Calculated properties

Crystal & Symmetry & Functional & Remark & Result & expt. \\
\hline
melilite-type Gd2Be2GeO7 & - & r2SCAN and HSE06 & signs depend on the cell's orientation & d14 3.0 pC/N; d36 2.0 pC/N & - \\
TbWO4Br & P-1, triclinic & r2SCAN meta-GGA & without LO-TO splitting & highest-frequency Γ mode without LO–TO splitting 994 cm-1 & - \\
wurtzite cadmium(II) sulfide & P63mc, hexagonal & r2SCAN+rVV10 & without LO-TO splitting & highest-frequency Γ mode without LO–TO splitting 300 cm-1 & CdS (F-43m): highest zone-centre phonon 246 cm⁻¹ (film, 4.1 nm, 100 K, in situ resonant Raman) \\
cubic magnesium hexafluorozirconate & - & r2SCAN meta-GGA & - & E_hull 0.0 meV atom⁻¹; cohesive energy of the solid 5.55 eV atom⁻¹; ρ_calc 3.00 g/cm^3 & - \\